Simulation summary

With HSE06@PBE, we obtain for N substituting for O (site 1 of 4) in Y2TaNbO8 (C2) (1 in 16) a calculated largest spacing between adjacent energy levels near the Fermi level of 2.929 eV, a calculated energy gap between occupied and unoccupied states of 2.023 eV, a total magnetic moment per cell of 1 μB and a maximum local spin moment of 0.246 μB.

With DFT-r2SCAN, we obtain for a neutral antimony antisite on the bismuth site (Sb$_{Bi}$) (next to 4 Se and 2 Te) in BiSbSeTe$_2$ (No. 1) (calculated in a cell of 30 atoms) a calculated largest spacing between adjacent energy levels near the Fermi level of 0.219 eV and a calculated energy gap between occupied and unoccupied states of 0.219 eV.

Calculations on a neutral missing oxygen atom (V$_{O}$) (5-fold site) in CsH$_2$PO$_4$ (No. 11) (calculated in a cell of 32 atoms) with DFT-HSE06 (remark: doubtful: the cell's symmetry or starting geometry may have kept it from a lower structure) yield a calculated largest spacing between adjacent energy levels near the Fermi level of 6.491 eV and a calculated energy gap between occupied and unoccupied states of 6.491 eV.

Calculations on an arsenic substitutional on oxygen (As$_{O}$) (site 4 of 6) in La$_3$YO$_6$ (No. 156) (1 out of 18) with DFT-PBEsol yield a calculated largest spacing between adjacent energy levels near the Fermi level of 2.259 eV and a calculated energy gap between occupied and unoccupied states of 0.063 eV.

With DFT-PBEsol, we obtain for Ga substituting for Ge in Ge3Si3N8 (P-6) (1 in 6) a calculated largest spacing between adjacent energy levels near the Fermi level of 3.178 eV and a calculated energy gap between occupied and unoccupied states of 0.000 eV.

Calculations on C substituting for N (next to 4 Al and 2 Ga) in ScGaAl6N8 (C2/m) (4.17% C) with DFT-PBEsol (remark: doubtful: the moment doesn't fit the electron count, so bands are partly filled on this k-mesh) yield a calculated largest spacing between adjacent energy levels near the Fermi level of 2.285 eV and a calculated energy gap between occupied and unoccupied states of 0.000 eV.

Calculations on Ga3AlSb4 (Pmm2) with mBJ yield a calculated largest spacing between adjacent energy levels near the Fermi level of 1.067 eV and a calculated energy gap between occupied and unoccupied states of 1.067 eV.

With DFT-PBE, we obtain for a copper substitutional on lead (Cu$_{Pb}$) (next to 5 S and 1 Te) in Pb$_7$S$_5$Te$_2$ (No. 2) (1 out of 14) a calculated largest spacing between adjacent energy levels near the Fermi level of 0.412 eV and a calculated energy gap between occupied and unoccupied states of 0.000 eV.

Calculations on a neutral missing lithium atom (V$_{Li}$) (next to 6 Li and 4 N) in Li$_{16}$Nb$_2$N$_8$O (No. 148) (calculated in a cell of 27 atoms) with DFT-HSE06 yield a calculated largest spacing between adjacent energy levels near the Fermi level of 3.745 eV, a calculated energy gap between occupied and unoccupied states of 0.000 eV, a total magnetic moment per cell of 1 μB and a maximum local spin moment of 0.206 μB.

Calculations on an indium substitutional on cadmium (In$_{Cd}$) in zinc-blende CdTe (1 out of 16) with DFT-PBEsol yield a calculated largest spacing between adjacent energy levels near the Fermi level of 0.473 eV and a calculated energy gap between occupied and unoccupied states of 0.000 eV. When undoped CdTe (β, F-43m) is measured, the band gap is 1.44 eV (300 K).

Calculations on HfC (P63mc) with DFT-PBE yield a calculated largest spacing between adjacent energy levels near the Fermi level of 0.814 eV and a calculated energy gap between occupied and unoccupied states of 0.814 eV.

Calculations on a neutral oxygen interstitial (O$_{i}$) in In$_2$GeSiO$_7$ (No. 8) (calculated in a cell of 33 atoms) with HSE06@PBE yield a calculated largest spacing between adjacent energy levels near the Fermi level of 3.990 eV and a calculated energy gap between occupied and unoccupied states of 3.990 eV.

Calculations on ordered ZnS$_{0.6}$Se$_{0.4}$ (No. 160) with mBJ yield a calculated largest spacing between adjacent energy levels near the Fermi level of 3.106 eV and a calculated energy gap between occupied and unoccupied states of 3.106 eV.

Calculations on a neutral missing chlorine atom (V$_{Cl}$) in rhombohedral CrCl$_3$ (calculated in a cell of 32 atoms) with r²SCAN+rVV10 yield a calculated largest spacing between adjacent energy levels near the Fermi level of 1.233 eV and a calculated energy gap between occupied and unoccupied states of 0.000 eV. Experimentally, undoped CrCl3 (R-3) has an optical gap of 1.76 eV (single crystal, low-temperature absorbance).

Calculations on a neutral missing selenium atom (V$_{Se}$) in ordered W$_{0.75}$Mo$_{0.25}$S$_{1.75}$Se$_{0.25}$ (No. 156) (calculated in a cell of 48 atoms) with PBE0@PBE yield a calculated largest spacing between adjacent energy levels near the Fermi level of 1.403 eV and a calculated energy gap between occupied and unoccupied states of 1.403 eV.

With DFT-PBE, we obtain for a germanium substitutional on gallium (Ge$_{Ga}$) in monoclinic InGaO$_3$ (No. 12) (1 out of 6) a calculated largest spacing between adjacent energy levels near the Fermi level of 1.226 eV and a calculated energy gap between occupied and unoccupied states of 0.000 eV. As measured, undoped InGaO3 (β-Ga2O3 type, C2/m) has a band gap of 3.3 eV (approximate).